First-principles data

1. InAlS3 (#194), (10-10) facet, 13.5 Å thin film: DFT (PBEsol) valence band maximum below the vacuum level 5.45 eV
2. Ba2TiNbO6 (#65), phosphorus substitutional on oxygen (P_{O}) (next to 2 Ti), on 1 of 18 sublattice sites: DFT (r2SCAN) ΔE_sub 6.10 eV
3. In3GaN4 (#160), neutral indium self-interstitial (In_{i}), 32-atom supercell, referenced to the pure elements: DFT (PBEsol) E_form 5.70 eV
4. WMoN2 (#156), neutral missing nitrogen atom (v_{N}) (site 4 of 4), supercell of 32 atoms: DFT (PBE) DOS near E_F (about ±0.4 eV) 0.417 states/eV per atom
5. SnSiO4 (#113), (100) facet, 9.1 Å thin film: SCAN CBM depth below vacuum 5.48 eV
6. BiRuAl2O6 (R3): TPSS (remark: doubtful) DOS near E_F (about ±0.4 eV) 0.343 states/eV per atom, spin polarization P close to the Fermi level -80.95 %
7. SnGeSTe (R3m), (11-20) surface, 8.3 Å film: DFT (r2SCAN) (remark: doubtful: it includes the strain energy of another functional's geometry) surface energy γ 0.15 J m-2
8. NaAg3C2O6 (#164): PBEsol+D3 (remark: doubtful: the cell and its end members may not have kept one structure) enthalpy of mixing ΔH_mix from the P63/mmc end members Na2CO3 and Ag2CO3 -9.488 meV/atom
9. rutile TiO2 (P42/mnm), (110) surface, 6.4 Å film: DFT (PBEsol) calculated minimum direct band gap 2.422 eV; vs measured: bulk TiO2 (rutile, P42/mnm): smallest direct gap = 3.2 eV
10. CrFeTe2 (#164), (11-20) facet, 6.0 Å thin film: DFT (PBEsol) surface energy γ 0.95 J m-2
11. ZrB2, (11-20)-oriented film, roughly 8 Å in thickness, outermost Zr sites occupied by Hf: DFT (PBEsol) work function φ 4.33 eV
12. MnP-type PdGe (Pnma), (010) surface, 3.5 Å film: DFT (PBEsol) DOS near E_F (about ±0.4 eV) 0.572 states/eV per atom
13. PdSe2 (Pa-3): DFT (r2SCAN) DOS near E_F (about ±0.4 eV) 0.545 states/eV per atom
14. Te8S (#5), (100) facet, 3.7 Å thin film: DFT (PBE) calculated minimum direct band gap 1.312 eV
15. BiSbS2Br2 (#31): PBE+D3(BJ) m_h* (harmonic average over directions) 0.886 m₀, enthalpy of mixing ΔH_mix from the Pnma end members SbSBr and BiSBr -1.342 meV/atom
16. Fe2CoPt3Ni2 (Fmm2): DFT (PBEsol) ΔH_f -0.08 eV/atom
17. W3Ta2MoB2P2 (#6): DFT (PBEsol) mean atomic volume 13.1 Å^3/atom
18. Ti3Co4Al5 (#6), magnesium substitutional on titanium (Mg_{Ti}) (site 3 of 3), on 1 of 6 sublattice sites: DFT (PBEsol) DOS near E_F (about ±0.4 eV) 0.717 states/eV per atom
19. PtCuAl3 (#156), palladium substitutional on platinum (Pd_{Pt}), +2% (0001) epitaxial strain, dopant fraction 1/9: DFT (r2SCAN) ΔE_sub 0.72 eV
20. NaMgSb (#36): MACE-MPA-0 (machine-learned potential) mean atomic volume 32.8 Å^3/atom; vs measured: NaMgSb (P4/nmm): volume = 27.57 Å³/atom (diffraction)
21. NbAsP (#12), neutral arsenic-on-niobium antisite defect (As_{Nb}), supercell of 36 atoms: DFT (PBEsol) mean outward displacement of first-shell atoms from the defect site 0.095 Å, displacement d_max of the most displaced host atom 0.240 Å
22. GeSiO4 (#14), (001) facet, 4.7 Å thin film: PBE0@PBE valence band maximum below the vacuum level 9.98 eV
23. Ba2MnO3 (#15), neutral missing barium atom (v_{Ba}) (site 1 of 2), 24-atom supercell, referenced to the pure elements: DFT (PBE) (remark: not the ground state) E_form 2.39 eV
24. PtS2 (P-3m1), sheet, 1 layer: PBE+D3(BJ) electron effective mass m* 0.39 m₀
25. 2H-SnS2 (#164), 2D sheet, 2L: PBEsol+D3(BJ) valence band maximum below the vacuum level 6.62 eV; vs measured: SnS2 (P-3m1): ionisation energy = 6.44 eV (single crystal, 300 K, slight surface contamination, possible band bending, XPS)
26. AgSe (F-43m): DFT (PBE) mean atomic volume 26.5 Å^3/atom
27. Ti2PtPdSi2 (Pmn21): DFT (PBE) compression modulus 178 GPa
28. TiNbGe2Si2 (#22), (110) facet, 8.5 Å thin film: DFT (PBEsol) mean nearest-neighbour (NN) spacing 2.541 Å, film thickness t from the outermost nuclear positions 7.626 Å, shortest interatomic distance d_min 2.501 Å
29. PdNi (#166), (10-10) facet, 4.6 Å thin film: vdW-DF2 (remark: doubtful: it includes the strain energy of another functional's geometry) surface energy γ 1.21 J m-2
30. TiMoN2 (#164), (10-10) facet, 4.9 Å thin film: DFT (PBEsol) work function φ 4.40 eV
31. Pt2SSe2Te (#156): DFT-LDA DOS near E_F (about ±0.2 eV) 0.274 states/eV per atom
32. B2 RuAl (Pm-3m), (110) surface, 8.4 Å film: DFT (PBE) DOS near E_F (about ±0.2 eV) 0.850 states/eV per atom